Crystal & Space group & System & Functional & Remark & Result & observed \\
\hline
orthorhombic MoWTa (100) surface & Fmm2 & 4.8 Å thick film & PET-MAD-S 1.6 (machine-learned potential) & - & surface energy γ 3.6 J/m2 & - \\
trigonal GeSSe & P3m1 & 2D sheet, layer count 2 & SCAN & doubtful & valence band maximum below the vacuum level 5.7 eV & - \\
monoclinic Rh5Ru (100) surface & C2/m & 17.0 Å thick film & PBEsol & - & mean density of states in a window of roughly ±0.2 eV centred on EF 1.194 states/eV per atom & - \\
orthorhombic TiPN3 & Amm2 & Fe substitutional on Ti (FeTi), 1/6 substitution & r2SCAN & - & cell length a 2.799 angstrom; cell parameter along the b axis 5.287 angstrom; length of lattice vector c 8.533 angstrom; ⟨d⟩ from the doped site to its 5 NNs 1.951 angstrom; relative change in volume per atom -0.729 % & - \\
tetragonal Sn2CGe & P-4m2 & neutral Sn-on-Ge antisite (SnGe), vs. pure elements, 32 atoms/cell & PET-MAD-S 1.6 (machine-learned potential) & - & E_f 0.7 eV & - \\
PbSb2O6-type CaSb2O6 (11-20) surface & - & 5.3 Å thick film & HSE06@PBE & - & computed bandgap 3.6 eV & bulk CaSb2O6 (layered structure, P-31m): band gap = 3.6 eV \\
CoPd & P4/mmm & - & PBE & - & mean density of states in a window of roughly ±0.4 eV centred on EF 1.197 states/eV per atom; spin polarization P close to the Fermi level -76.45 %; maximum atom-resolved spin moment 1.879 μB & CoPd (phase not stated): ordered moment = 1.97 μB (for Co, neutron diffraction) \\
Ti3CN2 & P-3m1 & - & PET-MAD-S 1.6 (machine-learned potential) & - & average volume per atom 10 A^3/atom & - \\
MgSn2Br6 & P-31m & - & PBEsol & - & formation energy per atom -1.1 eV/atom & - \\
monoclinic GaIn2Se2S & Cm & - & LDA & - & computed bandgap 0.4 eV & - \\
tetragonal AlGa2P3 & I-4m2 & - & PBEsol & - & average volume per atom 20 A^3/atom & - \\
trigonal NbTaC & P3m1 & - & PET-MAD-S 1.6 (machine-learned potential) & - & average volume per atom 14 A^3/atom & - \\
ZnSnO3 & C2/m & (100) surface, 6.3 Å film & HSE06@PBE & - & computed minimum direct energy gap 2.221 eV & bulk ZnSnO3 (R-3): optical gap = 3.7 eV (at an unstated temperature, by optical absorption) \\
rhombohedral GaInSSe & R3m & 2D sheet, layer count 4 & PBE0@PBE & doubtful & valence band maximum below the vacuum level 5.3 eV & - \\
rhombohedral Ni3Ir & R-3m & - & r2SCAN+rVV10 & - & mean density of states in a window of roughly ±0.2 eV centred on EF 1.175 states/eV per atom; average Fermi velocity 3.193 10⁵ m/s; spin polarization P close to the Fermi level -61.16 %; maximum atom-resolved spin moment 0.926 μB & - \\
MgO & Fm-3m & - & PBE & - & average volume per atom 10 A^3/atom & volume = 9.34 Å³/atom (diffraction) \\